DFT results

Pt3Au2 [R-3m, No. 166] by DFT (r2SCAN) -> volume 16.1 A^3/atom
Pd3Ga [Pm-3m, No. 221] by DFT (r2SCAN) -> volume 14.7 A^3/atom
Pb3Ge [P-4m2, No. 115] by r2SCAN+rVV10 -> volume 36.1 A^3/atom
TmFe4Si2 [Pnnm, No. 58], nonmagnetic calculation by DFT (r2SCAN) -> volume 12.7 A^3/atom
ScPd2Ga [Fm-3m, No. 225] by DFT (r2SCAN) -> volume 15.9 A^3/atom; vs observed: volume = 15.97 Å³/atom (diffraction)
PdTi15S32 [R3m, No. 160] by DFT (r2SCAN) -> volume 19.7 A^3/atom
Mg2InSbN4 [Pc, No. 7] by DFT (r2SCAN) -> volume 14.0 A^3/atom
CaRh3P2 [C2/m, No. 12] by DFT (r2SCAN) -> volume 15.4 A^3/atom
Zr8SbSi7O32 [I-4, No. 82] by PBE0 -> volume 10.1 A^3/atom
BiZn8O5(BO3)2(OH)3 [C2] by r2SCANh -> volume 12.6 A^3/atom
Mo2In [P-3m1, No. 164] by DFT (r2SCAN) -> volume 17.1 A^3/atom
LaPdIn2 [Cmcm, No. 63] by DFT (r2SCAN) -> volume 23.9 A^3/atom; vs observed: volume = 23.24 Å³/atom (diffraction)